Simulation summary

## B82 Ni2In
r2SCAN results
average volume per atom: 13.6 Å^3/atom
experimental value: volume = 13.56 Å³/atom (diffraction)